{"formula": "ZrSeTe", "case": "Te_Se⁰ defect in a sheet, 48-atom supercell", "xc": "r²SCAN", "z_max − z_min of the atomic positions [angstrom]": 3.660, "mean outward relaxation of the nearest neighbours around the defect [angstrom]": 0.025, "largest atomic shift in the host crystal [angstrom]": 0.053}
{"formula": "Hf₁₀Ga₆N", "sg": "P3̄1m, no. 162", "xc": "HSE", "calculated bandgap [eV]": 0.00}
{"formula": "Ru5Ni3", "sg": "P-6m2", "xc": "GGA-PBEsol", "bulk modulus B [GPa]": 293}
{"formula": "HfZrNi₄", "sg": "F4̄3m, no. 216", "xc": "r²SCAN", "D(E) averaged from about 0.4 eV below to about 0.4 eV above E_F [states/eV per atom]": 0.812}
{"formula": "SnGeTe₂", "sg": "Pm, no. 6", "case": "Al_Ge defect (site 2 of 2), sublattice concentration 1/8", "xc": "PET-OMat-S (machine-learned potential)", "substitution energy E_sub [eV]": -0.04}
{"formula": "SnSi8C", "sg": "P1", "case": "neutral Si vacancy (site 8 of 8), 30-atom cell, from the pure elements", "xc": "r2SCAN+rVV10", "formation energy [eV]": 3.78}
{"formula": "Ru₃Co", "sg": "P6₃/mmc, no. 194", "xc": "PBEsol+SOC", "calculated bandgap [eV]": 0.00}
{"formula": "Ir₄PtAl₅", "sg": "P4/mmm, no. 123", "case": "Ge_Al defect (next to 8 Ir), sublattice concentration 1/20", "xc": "r2SCAN+SOC", "remark": "doubtful: it includes the strain energy of another functional's geometry", "substitution energy E_sub [eV]": 2.47}
{"formula": "La₂SbTe₃", "sg": "P4/nmm, no. 129", "case": "Sb_Te⁰ defect (site 2 of 3), 24-atom supercell", "xc": "HSE", "D(E) averaged from about 0.4 eV below to about 0.4 eV above E_F [states/eV per atom]": 0.255}
{"formula": "Ru₃Rh₄Co₇", "sg": "P3m1, no. 156", "case": "Cu_Rh defect (site 4 of 4), 25% Cu-doped", "xc": "r2SCAN+rVV10", "D(E) averaged from about 0.4 eV below to about 0.4 eV above E_F [states/eV per atom]": 0.967, "DOS spin polarization near E_F [%]": -21.37, "total magnetization of the cell [μ_B]": 13.69, "highest spin moment of any atom [μ_B]": 2.036}
{"formula": "Sr₃MgIn₂", "case": "(110)-oriented slab, ~9 Å thick, outermost In replaced by Cd", "xc": "GGA-PBEsol", "work function Φ [eV]": 2.88}
{"formula": "kagome potassium vanadium antimonide", "case": "v_Sb⁰ defect (3-fold site), 27-atom supercell", "xc": "GGA-PBEsol", "D(E) averaged from about 0.4 eV below to about 0.4 eV above E_F [states/eV per atom]": 0.467}
{"formula": "VPt₇Ge₂", "sg": "I4/mmm, no. 139", "case": "W_V defect, sublattice concentration 1/5", "xc": "r2SCAN+rVV10", "D(E) averaged from about 0.4 eV below to about 0.4 eV above E_F [states/eV per atom]": 0.472, "DOS spin polarization near E_F [%]": 25.62, "total magnetization of the cell [μ_B]": 7.146, "highest spin moment of any atom [μ_B]": 1.761}
{"formula": "Y₂ZrRh₃", "sg": "P3̄m1, no. 164", "case": "Sr_Y defect, sublattice concentration 1/12", "xc": "HSE", "substitution energy E_sub [eV]": 1.72}
{"formula": "FeCo₃Ni₈", "sg": "P3̄1m, no. 162", "xc": "MEAM (force field)", "remark": "without LO-TO splitting", "highest-frequency Γ mode without LO–TO splitting [cm⁻¹]": 295}
{"formula": "HgZn₄S₃Se₂(100)", "sg": "Imm2, no. 44", "case": "7.9 Å thick", "xc": "LDA", "calculated E_g^dir [eV]": 1.527}
{"formula": "Mg2Pt9Sb", "sg": "P4/mmm", "case": "neutral Pt vacancy (site 2 of 4), 24-atom cell, from the pure elements", "xc": "optB86b-vdW", "remark": "doubtful: it includes the strain energy of another functional's geometry", "formation energy [eV]": 1.56}
{"formula": "Cd₄Se₃S", "sg": "P4̄3m, no. 215", "measured": "CdSe0.75S0.25 (alloy, P63mc): refractive index 2.38 (film, transmission)", "xc": "GGA-PBEsol", "remark": "doubtful", "direction-averaged optical dielectric constant": 8.902, "n_avg (long-wavelength limit, mean over directions)": 2.984}
{"formula": "AgTl₂CrCl₆", "sg": "C2/m, no. 12", "case": "Mg_Tl defect, sublattice concentration 1/8", "xc": "GGA-PBEsol", "calculated largest gap near E_F [eV]": 0.802, "calculated HOMO-LUMO energy gap ΔE_HL [eV]": 0.000}
{"formula": "La3TiAlS7", "sg": "P63", "case": "Br substituting for S (site 3 of 3), 1 in 14", "xc": "HSE", "remark": "doubtful: the cells may be in different spin or electronic states, so their differences needn't come from the stated change", "D(E) averaged from about 0.4 eV below to about 0.4 eV above E_F [states/eV per atom]": 0.024}
{"formula": "Hf4MnFe3", "sg": "P4/mmm", "case": "(110) surface, 4.4 Å film", "xc": "r²SCAN", "net magnetic moment μ [Bohr magnetons per atom]": 0.71}
{"formula": "Ta₁₂Cr(101̄1)", "sg": "R3̄m, no. 166", "case": "9.2 Å thick", "xc": "PET-MAD-S 1.6 (machine-learned potential)", "surface formation energy [J/m^2]": 2.69}
{"formula": "Tl₂CdGeSe₄", "sg": "I4̄2m, no. 121", "case": "V_Tl⁰ defect, 32-atom supercell", "measured": "undoped Tl2CdGeSe4 (tetragonal, I-42m): band gap 1.71 eV", "xc": "GGA-PBEsol", "calculated largest gap near E_F [eV]": 0.837, "calculated HOMO-LUMO energy gap ΔE_HL [eV]": 0.000}
{"formula": "Pd7Te", "sg": "Fm-3m", "xc": "r²SCAN", "lattice parameter a [angstrom]": 7.947}
{"formula": "Sn₂Ge₃SeTe₄", "sg": "Cm, no. 8", "case": "Ge_Te⁰ defect (site 4 of 4), vs. pure elements, 30 atoms/cell", "xc": "r2SCAN+rVV10", "remark": "doubtful", "formation energy [eV]": 1.49}
{"formula": "GdPt₂Ge₂", "sg": "P4/nmm, no. 129", "xc": "MS-B86bl", "calculated bandgap [eV]": 0.00}
{"formula": "Ti₃GaO₆", "sg": "R3, no. 146", "xc": "GGA-PBEsol", "remark": "doubtful: two programs disagree under PBEsol", "net magnetic moment μ [Bohr magnetons per atom]": 0.25}
{"formula": "SiS (silicon monosulfide)", "sg": "C2/m, no. 12", "xc": "HISS", "calculated bandgap [eV]": 1.23}
{"formula": "Ti3TaMo8", "sg": "Immm", "xc": "PET-OMat-S (machine-learned potential)", "remark": "without LO-TO splitting", "highest-frequency Γ mode without LO–TO splitting [cm⁻¹]": 257}
{"formula": "Co₅Si₃", "sg": "P6₃/mcm, no. 193", "case": "V_Si⁰ defect, 32-atom supercell", "xc": "GGA-PBEsol", "mean outward relaxation of the nearest neighbours around the defect [angstrom]": -0.022, "largest atomic shift in the host crystal [angstrom]": 0.146}
{"formula": "Fe2Co3Ga", "sg": "C2/m", "xc": "PBEsol+SOC", "D(E) averaged from about 0.4 eV below to about 0.4 eV above E_F [states/eV per atom]": 0.898, "highest spin moment of any atom [μ_B]": 2.576, "highest atom-resolved orbital moment m_L in absolute value [μ_B]": 0.076}
{"formula": "Ba₂Ag(110)", "sg": "I4/mmm, no. 139", "case": "11.5 Å thick", "xc": "HSEsol+SOC", "remark": "doubtful: it includes the strain energy of another functional's geometry", "surface formation energy [J/m^2]": 0.40}